Computed values

| formula | symmetry | system | functional | calculated electronic band gap [eV] | experiment |
|---|---|---|---|---|---|
| Mg3S2Se | Immm | - | PBE0-1/3 | 4.51 | - |
| BaGeP2 | I-42d | - | SCAN0 | 1.93 | - |
| strontium tin oxide | Cmcm | at the lattice parameters of CaSnO3 | DFT-HSE06 | 4.78 | unstrained SrSnO3 (Pnma): band gap 4.1 eV |
| GaAlIn2PAs3 | Cm | - | DFT-r2SCAN | 0.99 | - |
| Zn7P | Fm-3m | - | LDA (VWN) | 0.00 | - |
| Ti2Se | P63/mmc | -3.6% (0001) biaxial strain, out-of-plane dimension fixed | DFT-r2SCAN | 0.00 | - |
| Zn2SSe | I-42d | biaxial ε_∥ = +1%, (110) plane | DD-RSH-CAM | 3.24 | - |
| AlScN2 | P-4m2 | biaxial ε_∥ = -1%, (110) plane | AM05 | 2.05 | - |
| SrNiGeZn2 | Cmcm | - | DFT-PBEsol | 0.00 | - |
| Pb2SSe | I41/amd | at 3 GPa | r2SCAN+rVV10 | 0.38 | PbS0.5Se0.5 (alloy, Fm-3m) at ambient pressure: band gap 0.33 eV (300 K) |
| magnesium indium selenide | I-42m | biaxial ε_∥ = +0.8%, (110) plane | DFT-HSE06 | 1.95 | - |
| AuNb4 | Fmmm | - | r2SCAN+SOC | 0.00 | - |
| La2Cs2SSe3 | P3m1 | - | vdW-DF-cx | 2.15 | - |
| MgZn3O4 | I-42m | - | AM05 | 1.38 | MgZn3O4 (alloy, P63mc): band gap 3.83 eV (film, optical absorption) |
| In2CuAg3 | Pm | sheared by +1.5% between the [001] and [010] axes | HISS | 0.00 | - |
| CaCdBr2 | R-3m | - | HISS | 2.05 | - |
| InAgMg2Se4 | I-42m | under an applied pressure of 1 GPa | r2SCAN0 | 3.17 | - |
| KLiCdSe2 | I-4m2 | on the lattice of KLiMgSe2 | GW (G0W0@r2SCAN) | 2.79 | - |
| strontium metatantalate | Pbam | - | HISS | 5.48 | SrTa2O6 (orthorhombic, Pnma): band gap 4.4 eV |
| wurtzite zinc(II) sulfide | - | sheared by +3% between the [0001] and [11-20] axes | DD-PBE0 | 3.44 | unstrained ZnS (2H, P63mc): band gap 3.91 eV (2 K, gap at Gamma) |
| Li2CdSiSe4 | I-4 | -2.4% uniaxial strain along [100] | DFT-HSE06 | 3.43 | - |
| GaInSTe | P1 | - | HSE06+D3 | 1.44 | - |
| InLiNa2Br2Cl4 | P1 | - | RS-DDH | 6.22 | - |
| CdRb2Br4 | I4/mmm | - | DFT-HSE06 | 3.59 | - |